BaTa2As2O11 in R-3m, -1.2% biaxial strain in the (11-20) plane
functional: r2SCAN
strain energy: 2.134 meV per atom
mean in-plane normal stress in the tension-positive convention: -1.857 GPa

TlInTi2O7 in C2
functional: r2SCAN
average nearest-neighbor distance around In (CN = 6): 2.176 angstrom
average nearest-neighbor distance around Tl (CN = 6): 2.268 angstrom

W2Nb2Si7Ge in I4mm
functional: MS-PBEl
DOS within ~0.4 eV of E_F: 0.241 states/eV per atom

MgPbF6 in Fm-3m
functional: r2SCAN
atomic volume: 16.4 A^3/atom
expt.: MgPbF6 (R-3): volume 13.88 Å³/atom (diffraction)

Cd4SbAsCl2 in I-4
functional: PBEsol
elastic constant C33: 50.29 GPa
elastic constant C44: 11.91 GPa
isotropic Poisson ratio (VRH): 0.403

AuInAt4 in I-4
functional: DD-RSH-CAM
theoretical minimum direct band gap: 2.153 eV

ZrS in P4/nmm
functional: HSE06
theoretical band gap E_g: 0.00 eV
expt.: ZrS (NaCl type, Fm-3m): band gap 0 eV (a metal, no gap)

kesterite Cu2ZnGeTe4, biaxially strained by +0.5% in the (110) plane
functional: r2SCAN
remark: doubtful: the gap is so narrow that the bands may be crossed or inverted
theoretical band gap E_g: 0.03 eV

GeSi10C in P3m1
functional: MACE-MPA-0 (machine-learned potential)
atomic volume: 19.1 A^3/atom

Ga2Al3As5 in I-4m2
functional: HISS
theoretical band gap E_g: 2.30 eV

Mg2HgZnTe4 in Pmm2, +1.6% biaxial strain parallel to (100), zero out-of-plane strain
functional: r2SCAN
remark: without LO-TO splitting
highest phonon wavenumber at q = 0 (without LO–TO splitting): 252 cm⁻¹

Ru5IrNi3 in P31m
functional: LDA
DOS within ~0.2 eV of E_F: 1.415 states/eV per atom